- In2AlSb3 (P3m1): r²SCAN K0 48 GPa
- LuInGa2O6 (Cm, #8): MACE-MPA-0 (machine-learned potential) K0 122 GPa
- YPdCd (F-43m): r²SCAN K0 76 GPa
- NaAg2SbS4 (I-42m, #121): PET-OMAD-S (machine-learned potential) K0 39 GPa
- CdZnTe2 (R3m, #160): PBEsol K0 46 GPa
- Au3Mg (Pm-3m, #221): EAM (force field) K0 130 GPa
- MnCoPt2 (Pmmm, #47): PET-OMat-S (machine-learned potential) K0 153 GPa
- ZrSSe (P-3m1): PBE+D3(BJ) (remark: doubtful: differences from other cells or methods may come from unequal k-meshes, smearings or other settings) K0 36 GPa
- cubic perovskite AgMgF3, on the lattice of NaMgF3: SevenNet-l3i5 (machine-learned potential) K0 86 GPa
- cubic perovskite YAlO3 (Pm-3m): PBEsol K0 216 GPa [lab value: YAlO3 (Pnma): bulk modulus 192 GPa (isothermal equation of state from diffraction to 8.8 GPa)]
- Sn3C2Ge (Cm, #8): MACE-MPA-0 (machine-learned potential) K0 91 GPa
- VWO5 (Pmn2_1, #31): MACE-MPA-0 (machine-learned potential) K0 132 GPa